| crystal | symmetry | case | functional | remark | result | experiment |
|---|---|---|---|---|---|---|
| elemental selenium | P3121 | - | PBE+D3(BJ) | - | Voigt–Reuss–Hill shear modulus 18.99 GPa; Young's modulus (Voigt–Reuss–Hill average) 46.34 GPa; elastic tensor component C11 35.72 GPa; elastic tensor component C12 9.33 GPa; elastic tensor component C13 26.81 GPa | shear modulus = 6.46 GPa (gray), Young's modulus = 23.4 GPa (hexagonal, isotropic average from single-crystal elastic constants, ultrasonics), C11 = 19.8 GPa (at room temperature, on a single crystal), C12 = 7.1 GPa (hexagonal, single crystal, 300 K), C13 = 26.2 GPa (hexagonal, single crystal, 300 K) |
| TaVC2 | R-3m | +0.75% axial strain in the [0001] direction | TPSS | - | mean atomic volume 10 Å³/atom | - |
| ZrTiO4 | Cm | +3% biaxial strain in the (001) plane, other dimensions held | LDA | - | theoretical minimum direct band gap 2.506 eV | unstrained ZrTiO4 (alloy, Pbcn): band gap = 3.65 eV (diffuse reflectance at room temperature) |
| WTaSe3Te | P3m1 | +2% axial strain along [1-100] at fixed cross-section | rev-vdW-DF2 | - | N(E) within ~0.2 eV of EF 0.562 states/eV per atom; strain energy 3.644 meV/atom; axial stress under uniaxial loading (tensile positive) 2.820 GPa | - |
| BiSbI6 | - | two-dimensional crystal | HSE | - | theoretical minimum direct band gap 3.098 eV | - |
| ZrWO4F2 | Pmmm | - | GGA-PBE | - | formation energy -2.6 eV per atom | - |
| TaBiSr2O6 | Pmm2 | P = 6 GPa | HSE | - | theoretical minimum direct band gap 3.235 eV | - |
| Sn2SSe | Pmn21 | - | GW (G₀W₀@PBE) | - | theoretical minimum direct band gap 1.319 eV | - |
| Ni5PdMn2 | Pmmm | - | PET-OMat-S (machine-learned potential) | without LO-TO splitting | highest phonon wavenumber at q = 0 (without LO–TO splitting) 274 1/cm | - |
| L12 Pd3Au | Pm-3m | -2% biaxial strain in the (110) plane | PET-OMAD-S (machine-learned potential) | - | mean atomic volume 15 Å³/atom | - |
| magnesium metagermanate | I4/mcm | - | GGA-PBE | doubtful | harmonic mean of the directional hole effective masses 2.059 m₀ | - |
| PtNi3Al4 | Pm | - | PET-OMat-S (machine-learned potential) | - | min. optical phonon freq. at Γ (imag. as negative) 101.6 1/cm | - |